compound	space group	case	experiment	functional	remark	result
Sb2SiTi5	I4/mcm	-	-	r2SCAN+rVV10	-	magnetic moment per atom 0.00 μ_B/atom
AlGaSe4Sr	P4/nbm	-	-	r2SCAN+rVV10, without spin-orbit coupling, averaged at 300 K, over all directions	-	avg. mh* 0.83 mₑ
CrLu8O24Y7	P-3m1	-	-	r2SCAN0	-	magnetic moment per atom 0.07 μ_B/atom
CrO28Ta7Zn8	P1	-	-	DFT (r2SCAN)	the magnetic order is undecided	maximum on-site magnetic moment 0.82 μB; saturation magnetization 0.02 T; energy gain of the FM state over the most stable alternative spin configuration 0.0 meV per magnetic atom
Cu2Sb2Y	Cmcm	(010) slab	-	DFT (r2SCAN)	-	E_ads of OH (r2SCAN) -1.50 eV; chlorine adsorption energy calculated with the r²SCAN functional -2.22 eV; E_ads(Cl) − E_ads(OH) (r²SCAN) -0.718 eV
Pt2Si2Sb	P63/mmc	-	-	DFT (r2SCAN)	-	E_form -0.47 eV/atom
chalcopyrite GeMgSb2	-	-	-	DFT (r2SCAN)	-	mean atomic volume 31.4 Å³ per atom
N6Sc8Zr	R-3	-	-	r2SCAN+rVV10	-	elongation of the crystal's equilibrium form 1; equilibrium crystal shape (ECS) flatness 1.137; weighted surface energy of the Wulff shape 1.63 J/m^2; E_form (5 nm NP) -1.589 eV/atom
AlITe	P2_1/c	-	-	r2SCAN+rVV10	-	mean atomic volume 35.7 Å³ per atom
CsSb (cesium monoantimonide)	P2_12_12_1	-	-	r2SCAN+rVV10	-	magnetic moment per atom 0.00 μ_B/atom
CaP2Sr2	Pnma	(102) slab	-	DFT (r2SCAN)	-	specific surface energy 0.68 J/m^2
Al2S3 (aluminum sulfide)	P-3m1	-	-	r2SCAN+rVV10	-	mean atomic volume 18.6 Å³ per atom
NiCN2 (nickel carbodiimide)	R-3m	-	-	r2SCAN+rVV10	-	magnetic moment per atom 0.00 μ_B/atom
monoclinic rubidium tantalate	-	-	volume 16.53 Å³/atom (diffraction)	r2SCAN+rVV10	-	mean atomic volume 16.5 Å³ per atom
Ca3GaO	Pm-3m	-	-	r2SCAN+rVV10	-	mean atomic volume 21.5 Å³ per atom
ordered PbBr0.5Cl1.5	C2/m	-	-	DFT (r2SCAN)	-	electronic dielectric permittivity εel (r2SCAN meta-GGA) 3.95
Ag8F48MoV7	P-1	-	-	DFT (r2SCAN)	-	magnetic moment per atom 0.02 μ_B/atom
FHf12Mg4N15	I4/mmm	NSP calculation	-	DFT (r2SCAN)	-	mean atomic volume 11.4 Å³ per atom
BBa3O12P3	Ibca	-	-	DFT (r2SCAN)	-	E_form -2.97 eV/atom
Lu2Mo4O15	P2_1/c	As_i	-	r2SCAN, against HSE06's band edges	-	position of the defect's donor level below E_CBM 0.93 eV; acceptor ionisation energy (EA − EV) 4.03 eV; min(ET − EV, EC − ET) for the deepest defect level 2.21 eV
Au5Ca2Zn5	Pmmm	-	-	DFT (r2SCAN)	-	bulk modulus B0 93 GPa
wolframite-type MnMoO4	P2/c	-	-	HSE06, on the structure from r2SCAN+U	-	high-frequency dielectric constant 5.56
O5Ti2V	Cmcm	-	-	DFT (r2SCAN)	-	bulk modulus B0 191 GPa
BaCuGa2	Cmcm	(010) surface	-	DFT (r2SCAN)	on (010), C next to Ba, H to Ba and Ga	r2SCAN CH4(g) dissociative chemisorption barrier 0.80 eV; DFT-r2SCAN reaction barrier for CH4 dissociation from the adsorbed molecular precursor 0.93 eV; r2SCAN TS energy for CH4 dissociation relative to the gas-phase molecule and clean surface 0.80 eV; energy of dissociatively adsorbed CH4 with adjacent fragments, using the r²SCAN functional -0.02 eV
Ca7Hf12O32Zn	Cm	-	-	hybrid DFT (HSE06)	-	calculated band gap Eg 5.61 eV
ordered KMg0.5Zn0.5F3	P4/mmm	-	-	r2SCAN+rVV10	-	mean atomic volume 12.7 Å³ per atom
LiCuIn2Te4	I-4	-	-	DFT (r2SCAN)	-	energy cost of the most favourable interchange of two atoms of different species -0.03 eV
Fe5Ir4	I4/mmm	dilute solid solution of ruthenium	-	DFT (r2SCAN)	-	solution energy of Ru 0.10 eV; ΔH_sol(Ru) at saturation 0.10 eV; volume change per Ru solute atom 1.8 Å^3
ordered CdSnSb0.5As1.5	C2	(100) slab	-	r2SCAN+rVV10	-	specific surface energy 0.67 J/m^2
TiS2 (titanium disulfide)	R-3m	-	-	the study of doping limits (r2SCAN+rVV10, against HSE06's band edges)	-	n-type doping limit (E_CBM − EF) -0.45 eV; VBM-referenced Fermi energy at the hole-doping limit 0.32 eV
ordered SrZr0.75Ti0.25O3	P2_1	-	-	derived from HSE06, and from the study of self-trapping (r2SCAN, with the carrier's self-interaction removed), with any spin-orbit correction	-	calculated self-trapped electron level above the VBM (any SOC correction included in the gap) 3.11 eV
O3Rb2V	Cmcm	-	-	r2SCAN+rVV10	-	ρ 4.47 g/cm3; energy above the convex hull of competing phases 17 meV per atom; E_coh per atom 4.88 eV/atom